Simulation summary

crystal, symmetry, case, method, result, experiment
Pt₂Ni₂GeSi₃, Pm, (001)-plane biaxial strain: +0.8%, DFT (PBEsol), a 5.427 Å; cell parameter along the b axis 3.502 Å; lattice parameter c 5.801 Å; calculated density 10.01 g/cm³; average nearest-neighbour interatomic distance 2.329 Å; smallest first-neighbour distance of germanium 2.347 Å, -
TaMoS₂Se₂, P3m1, (0001)-plane biaxial strain: -3%, PBE+D3(BJ), a 3.191 Å; lattice parameter c 12.47 Å; calculated density 7.534 g/cm³; average nearest-neighbour interatomic distance 2.457 Å; smallest first-neighbour distance of selenium 2.522 Å; longest Se bond length in the first coordination shell 2.567 Å, -
Li₈MgMn₃Ni₄, P4̄3m, -, DFT (PBE), a 5.977 Å, -
WSiC₂, P6₃mc, (112̄0)-plane biaxial strain: -2%, DFT (PBEsol), a 3.049 Å; lattice parameter c 11.00 Å; calculated density 8.698 g/cm³; average nearest-neighbour interatomic distance 1.907 Å; smallest first-neighbour distance of silicon 1.849 Å; longest Si bond length in the first coordination shell 1.911 Å, -
CoNiSi2, Pmm2, -1% uniaxial strain along [001], DFT (PBEsol), a 2.875 Å; cell parameter along the b axis 3.300 Å; lattice parameter c 4.658 Å; calculated density 6.530 g/cm³; average nearest-neighbour interatomic distance 2.322 Å; smallest first-neighbour distance of cobalt 2.316 Å, -
MnS, R3̄m, (0001)-plane biaxial strain: -0.75%, DFT (PBE), a 3.612 Å; lattice parameter c 8.885 Å; calculated density 4.316 g/cm³; average nearest-neighbour interatomic distance 2.558 Å; smallest first-neighbour distance of manganese 2.558 Å; longest Mn bond length in the first coordination shell 2.558 Å, unstrained MnS (Fm-3m): density 4.04 g/cm³ (293 K)
H₂TeO₄, P2₁2₁2₁, (001)-plane biaxial strain: -0.75%, r2SCAN+D3(BJ), a 4.611 Å; cell parameter along the b axis 7.634 Å; lattice parameter c 8.645 Å; calculated density 4.226 g/cm³; average nearest-neighbour interatomic distance 1.323 Å; smallest first-neighbour distance of hydrogen 0.986 Å, -
ferroelectric orthorhombic ZrO₂, -, (100)-plane biaxial strain: -1%, DFT (PBEsol), a 5.297 Å; cell parameter along the b axis 5.004 Å; lattice parameter c 5.023 Å; calculated density 6.148 g/cm³; average nearest-neighbour interatomic distance 2.059 Å; smallest first-neighbour distance of oxygen 2.028 Å, "ZrO2 (Pca21): a = 5.26, b = 5.068, c = 5.077 Å (diffraction, on the paper's own axes); unstrained ZrO2 (phase not stated): density 5.7 g/cm³ (298 K)"